| compound | symmetry | case | observed | theory | remark | result |
|---|---|---|---|---|---|---|
| ScGaAlN3 | I4mm | - | - | r2SCAN | - | computed band gap 1.23 eV |
| KNO3 | R3m | - | volume 15.53 Å³/atom (298 K, diffraction) | SevenNet-0 (machine-learned potential) | - | volume 16.4 Å³ per atom |
| GaAl3P3Sb | Cm | at 1 GPa | - | r2SCAN | - | lowest optical phonon at the zone centre (negative if imaginary) 65.12 cm⁻¹ |
| L12 Pt3In | No. 221 | - | - | PBEsol | - | density of states within about 0.2 eV of the Fermi level 0.755 states/eV per atom; mean Fermi velocity 3.940 10⁵ m/s; Drude plasma energy (mean over directions) 4.954 eV; resistivity times mean free path, ρλ (mean over directions) 9.369 10⁻¹⁶ Ω m² |
| CdAl5 | P-1 | - | - | PBEsol | doubtful: the cells may differ in a second way, such as a distortion that only some of them made, so their differences needn't come from the stated change | resistivity at 300 K 5.2 μΩ cm |
| W3IrPt2 | No. 123 | - | - | OFR2 | - | energy of formation -0.21 eV per atom |
| MnSe | No. 166 | - | MnSe (NaCl type, Fm-3m): band gap 2.5 eV | HSE06 | - | computed band gap 2.31 eV |
| HfSi2C3 | No. 44 | - | - | PBEsol | - | volume 11.9 Å³ per atom |
| Nb2Pt | I4/mcm | +0.8% biaxial strain in the (001) plane | - | LDA | - | density of states within about 0.2 eV of the Fermi level 0.980 states/eV per atom |
| chalcopyrite ZnSnN2 | - | +1% uniaxial strain along [001] | - | r2SCAN | - | mean transverse strain -0.392 % |
| Ti5Ta | No. 189 | - | - | PBEsol | doubtful: the cell is unstable against strain in DFT | elastic constant C11 23.75 GPa; elastic constant C12 268.8 GPa; elastic constant C13 95.27 GPa; elastic constant C33 215.1 GPa; elastic constant C44 22.10 GPa |
| Ca2In | I4/mmm | - | - | r2SCAN | doubtful: two programs disagree under PBEsol | lattice constant c 13.68 Å |
| Sr2YAgSe4 | No. 10 | - | - | r2SCAN+D3(BJ) | - | hole mass (harmonic mean over directions) 0.536 m_e |
| WMoAl10 | No. 149 | - | - | WC | - | density of states within about 0.4 eV of the Fermi level 0.183 states/eV per atom |
| Na2HfI6 | No. 148 | - | - | PET-OMat-S+D3(BJ) (machine-learned potential) | without LO-TO splitting | top optical phonon 167 cm⁻¹ |
| MgLiVO4 | Cmcm | at 5 GPa | MgLiVO4 (Cmcm) at ambient pressure: static permittivity 9.1 (microwave dielectric measurement) | PBEsol | - | static permittivity 8.8 |
| MgHgSe2 | No. 115 | - | - | r2SCAN | - | volume 27.8 Å³ per atom |
| TiRu7 | Fm-3m | - | - | HSE06 | - | computed band gap 0.00 eV |
| Ta2WNi | P4/mmm | - | - | r2SCAN | - | volume 15.6 Å³ per atom |
| B2 FeSi | - | +3% biaxial strain in the (001) plane, other dimensions held | unstrained FeSi (cubic B20, P213): highest zone-centre phonon 436 cm⁻¹ (Raman scattering) | PET-MAD-S 1.6 (machine-learned potential) | without LO-TO splitting | top optical phonon 297 cm⁻¹ |
| LaIn4AgS8 | No. 160 | - | - | PBEsol | - | shear modulus (Hill average) 14.15 GPa; Young's modulus (Hill average) 39.58 GPa; highest zone-centre vibration of the computed cell 337.8 cm⁻¹; energy of mixing from La5AgS8 and In5AgS8 in the F-43m structure 43.90 meV/atom; Poisson's ratio (Hill average) 0.399; longitudinal speed of sound in a polycrystal 4.183 km/s |
| Cd2HgZn3O6 | No. 156 | - | - | HSE06 | - | computed band gap 0.56 eV |
| Ag3PS4 | No. 215 | +1.5% biaxial strain in the (111) plane | - | HSE06 | without LO-TO splitting | top optical phonon 500 cm⁻¹ |
| ZrAgGa | No. 187 | on the lattice of ZrAgAl | - | PBEsol | - | density of states within about 0.2 eV of the Fermi level 0.690 states/eV per atom; mean Fermi velocity 3.754 10⁵ m/s; Drude plasma energy (mean over directions) 4.018 eV; Drude plasma energy (in the basal plane) 3.126 eV; Drude plasma energy (along c) 5.374 eV; resistivity times mean free path, ρλ (mean over directions) 13.18 10⁻¹⁶ Ω m² |
| cubic Mn2RuSn | No. 216 | -1.5% biaxial strain in the (111) plane | - | r2SCAN | without LO-TO splitting | top optical phonon 253 cm⁻¹ |
| NaLiNb2S4 | P-3m1 | - | - | r2SCAN | without LO-TO splitting | top optical phonon 427 cm⁻¹ |
| Mg2CdZnTe4 | No. 121 | - | - | PBEsol | - | energy of formation -0.60 eV per atom |
| Fr2MoOI5 | No. 107 | -4.5% uniaxial strain along [110] | - | r2SCANh | not the ground state | computed band gap 1.60 eV |
| LaMnSbO6 | No. 149 | -1% biaxial strain in the (10-10) plane | - | optB86b-vdW+U | - | net moment 0.33 μB per atom |
| BaCdSe2 | No. 194 | - | - | MACE-MPA-0 (machine-learned potential) | - | volume 29.8 Å³ per atom |
| CaCdZnS3 | No. 8 | - | - | r2SCAN+D3(BJ)-ATM | - | lowest optical phonon at the zone centre (negative if imaginary) 51.28 cm⁻¹; mean electronic relative permittivity 4.702; long-wavelength refractive index (mean over directions) 2.168 |
| CaZn2 | Imma | - | formation enthalpy -22.5 kcal/mol (298 K) | r2SCAN+D3(BJ) | doubtful: it includes the strain energy of another functional's geometry | energy of formation -0.31 eV per atom |